{"formula": "monoclinic NiP2", "sg": "C2/c", "case": "-0.8% biaxial strain in the (100) plane", "xc": "DFT-LDA", "average volume per atom [Å3/atom]": 13.7, "measured": "unstrained NiP2 (C2/c): volume 14.59 Å³/atom (diffraction)"}
{"formula": "SnPbO3", "sg": "Amm2", "case": "-3% uniaxial strain along [001]", "xc": "MACE-MPA-0 (machine-learned potential)", "average volume per atom [Å3/atom]": 14.1, "measured": "unstrained SnPbO3 (Fd-3m): volume 15.39 Å³/atom (diffraction)"}
{"formula": "Zr2SnPb3O9", "sg": "Cmmm", "case": "at 12 GPa", "xc": "r2SCAN meta-GGA", "average volume per atom [Å3/atom]": 13.3}
{"formula": "Zr6C5", "sg": "C2/m", "xc": "PET-OMAD-S (machine-learned potential)", "average volume per atom [Å3/atom]": 14.0}
{"formula": "NbBiLi2O6", "sg": "Amm2", "xc": "MACE-MPA-0 (machine-learned potential)", "average volume per atom [Å3/atom]": 15.5}
{"formula": "MnBaPAs", "sg": "I4/mmm", "case": "+0.8% biaxial strain in the (110) plane", "xc": "PET-OMat-S (machine-learned potential)", "average volume per atom [Å3/atom]": 22.4}
{"formula": "hcp Y", "case": "at 6 GPa", "xc": "DFT (PBEsol)", "average volume per atom [Å3/atom]": 27.7, "measured": "Y (P63/mmc) at ambient pressure: volume 33.01 Å³/atom (diffraction)"}
{"formula": "Zn2SrSb2", "sg": "P-3m1", "xc": "DFT (PBE)", "average volume per atom [Å3/atom]": 28.0, "measured": "volume 27.06 Å³/atom (diffraction)"}
{"formula": "FeDyO3 orthoferrite", "xc": "PBE+U", "average volume per atom [Å3/atom]": 11.5, "measured": "volume 11.31 Å³/atom (293 K, diffraction)"}
{"formula": "SnSi3CGe3", "sg": "Cm", "case": "+2.4% uniaxial strain along [001]", "xc": "PET-MAD-S 1.6 (machine-learned potential)", "average volume per atom [Å3/atom]": 19.9}
{"formula": "Pb2Sn2CGe3", "sg": "R3m", "xc": "DFT-LDA", "average volume per atom [Å3/atom]": 25.1}
{"formula": "Pb2SiSe4", "sg": "P21/c", "case": "-0.75% biaxial strain in the (001) plane", "xc": "PET-OMAD-S (machine-learned potential)", "average volume per atom [Å3/atom]": 27.5, "measured": "unstrained Pb2SiSe4 (P21/c): volume 27.97 Å³/atom (diffraction)"}
{"formula": "ordered Cd0.5Zn0.5Se0.5Te0.25S0.25", "sg": "P3m1", "xc": "PET-MAD-S 1.6+D3(BJ) (machine-learned potential)", "average volume per atom [Å3/atom]": 25.9}
{"formula": "TiMg2GeO6", "sg": "R3", "case": "at 10 GPa", "xc": "DFT (PBEsol)", "average volume per atom [Å3/atom]": 9.5}
{"formula": "ordered Sn0.1Si0.9", "sg": "R3m", "xc": "DFT (PBE)", "average volume per atom [Å3/atom]": 21.8}
{"formula": "ordered Sn0.1Ge0.7Si0.2", "sg": "R3m", "xc": "DFT (PBE)", "average volume per atom [Å3/atom]": 24.2}